Calculations on a slab model of the (001) surface of CNb (about 11 Å thick, with hafnium in place of the outermost niobium) with r2SCAN yield a density of states N(E) averaged over approximately EF ± 0.2 eV of 0.270 states/eV per atom.
Calculations on Ag5AuIn2O4 (No. 6) with PW91 (remark: doubtful: it includes the strain energy of another functional's geometry) yield an InAu3O2–InAg3O2 mixing energy (Pmma endmembers as reference) of -13.59 meV atom⁻¹.
With SevenNet-l3i5 (machine-learned potential), we obtain for Hg3Mg2Te6Zn (No. 8) a θD^el of 147.9 K.
With RPBE, we obtain for a sheet of ScSbSeTe2 (remark: doubtful) a VBM depth below vacuum of 4.15 eV.
With r2SCAN, we obtain for a 2D slab of Ga2In2SSe3 (No. 8) (2 layers thick) a me* of 0.17 mₑ.
Calculations on vanadium substituting for hafnium in a sheet of HfSTe (in-plane strain εxx = εyy = +2%, 14.3% V) with HSEsol (remark: doubtful: the k-mesh, or the interpolation on it, may be too coarse) yield a CBM depth below vacuum of 5.12 eV.
With PBEsol, we obtain for a neutral Al-on-In antisite (site 1 of 3) in In3Al3As2Sb4 (P3m1) (48-atom cell) a computed electronic gap between occupied and empty levels of 0.000 eV.
Calculations on FeMnO8S2 (No. 12) with PBE yield an E_f of -1.34 eV atom⁻¹.
With PBEsol, we obtain for Ca2Cl2CuO2(1 0 0) (No. 139) (9.6-Å-thick slab) a density of states N(E) averaged over approximately EF ± 0.2 eV of 0.194 states/eV per atom.
Calculations on bismuth substituting for hafnium in BHfNTi (No. 160) (substitution level 1/7) with PBE yield a density of states N(E) averaged over approximately EF ± 0.4 eV of 0.319 states/eV per atom.
Calculations on CNScTi (No. 160) with PBE yield a density of states N(E) averaged over approximately EF ± 0.2 eV of 0.111 states/eV per atom.
With r2SCAN, we obtain for Be2CdHgS4 (No. 156) a computed energy gap of 1.22 eV.
With rVV10, we obtain for a 2D slab of Br2CoCrS2 (No. 25) (1 monolayer) (remark: doubtful) a WF of 5.88 eV.
Experimentally, the (10-10) surface of GaN (P63mc) has an electron affinity of 4.06 eV ((10-10) face, scanning tunnelling spectroscopy in vacuum). Calculations on α-GaN(10-10) (5.6-Å-thick slab) with PBE yield a CBM depth below vacuum of 3.91 eV.
Calculations on a sheet of ZrNBr (Pmmn) (1 layer) with HSE06@PBE yield a computed Eg (direct) of 3.149 eV.
In experiments on AlGaO3 (alloy, R-3c), the band gap is 6.45 eV (film, XPS energy-loss onset). With PBE, we obtain for the (100) surface of monoclinic AlGaO3 (C2/m) (20.9 Å film) a computed Eg (direct) of 2.757 eV.